Calculated properties

At the HISS level, Ba2Ni [R-3m] shows a calculated bandgap energy of 0.00 eV.
In the lab, LiZnAs (F-43m) shows a band gap of 1.51 eV (300 K, optical absorption edge). According to M11, half-Heusler LiZnAs has a calculated bandgap energy of 5.64 eV.
At the HSE06+D3(BJ) level, Na2ThBr3Cl3 [P31m] shows a calculated bandgap energy of 5.84 eV.
At the GAM level, BaTaO3 [Pm-3m] shows a calculated bandgap energy of 0.00 eV.